Computed values

cubic elemental iron (space group Fm-3m, #225)
functional: DFT (PBEsol)
remark: doubtful
average volume per atom: 9.8 Å^3/atom
expt.: Fe (Im-3m): volume 11.64 Å³/atom (10 K, diffraction)

tetragonal AlBN2 (space group P-4m2, #115), (001) in-plane biaxial strain of +4.5%
functional: DFT-LDA
average volume per atom: 8.4 Å^3/atom

zinc-blende BP (space group F-43m)
functional: DFT (PBEsol)
average volume per atom: 11.6 Å^3/atom
expt.: volume 11.77 Å³/atom (diffraction)

zincblende cadmium(II) telluride (space group F-43m, #216), (001) in-plane biaxial strain of +2.4%
functional: r2SCAN meta-GGA
average volume per atom: 35.7 Å^3/atom
expt.: unstrained CdTe (F-43m): volume 34.01 Å³/atom (diffraction)

tetragonal Mg3ZnO4 (space group I4/mmm, #139), (001) in-plane biaxial strain of +2.4%
functional: DFT (PBEsol)
average volume per atom: 9.7 Å^3/atom

tetragonal Ca2TeSe (space group P4/mmm, #123)
functional: SCAN
average volume per atom: 29.5 Å^3/atom

K2PtCl6-type rubidium hexachlorotitanate(IV)
functional: r2SCAN meta-GGA
average volume per atom: 27.6 Å^3/atom
expt.: volume 27.13 Å³/atom (diffraction)

2H-CuYO2 (space group P63/mmc)
functional: PBE+D2
average volume per atom: 15.1 Å^3/atom